formula; symmetry; system; theory; remark; computed bandgap [eV]; measured
CsSnS3; P-1; -; HSE06 hybrid DFT; -; 2.59; band gap = 2.44 eV (triclinic)
AgCuZnSnTe4; I-4; -; HSE06 hybrid DFT; -; 0.44; -
copper(II) sulfide (CuS); R-3m; ISPIN = 1; r2SCAN meta-GGA; -; 0.00; -
zirconium silicate (ZrSiO4); I4_1/amd; -; DD-RSH-CAM with spin-orbit coupling; -; 8.04; band gap = 7.1 eV (estimate from synchrotron-excited luminescence spectra)
Ag2HfF7; Cmcm; -; r2SCAN meta-GGA; -; 0.71; -
Tl2Te3; C2/c; -; an optimally tuned hybrid with spin-orbit coupling; -; 0.80; band gap = 0.7 eV
Li8CaZn4; I4/mmm; -; r2SCAN meta-GGA; -; 0.00; -
Ho2Ir5B4; Fmmm; -; r2SCAN+rVV10; 4f levels left out; 0.00; -
Zn2GaO2N; Cmc2_1; -; HSE06+D3; -; 2.46; -
Ba5Ta4O15; P-3m1; -; HSE06 hybrid DFT; -; 4.64; band gap = 4.5 eV (powder, diffuse reflectance)
La2Ni4CuB4; C2/m; -; r2SCAN meta-GGA; -; 0.00; -
Cu6CdFe2Sn3S12; I-4; -; HSE06 hybrid DFT; -; 1.29; -
MnCo5Al4; P4/mmm; -; r2SCAN meta-GGA; -; 0.00; -
LiTaO3; Pnma; -; r2SCAN meta-GGA; -; 3.18; LiTaO3 (R3c): band gap = 4.8 eV (powder, UV-vis diffuse reflectance)
YInTe2; R-3m; -; r2SCAN meta-GGA; -; 0.21; -
Y2ScN3; C2/m; -; HSE06 hybrid DFT; -; 1.02; -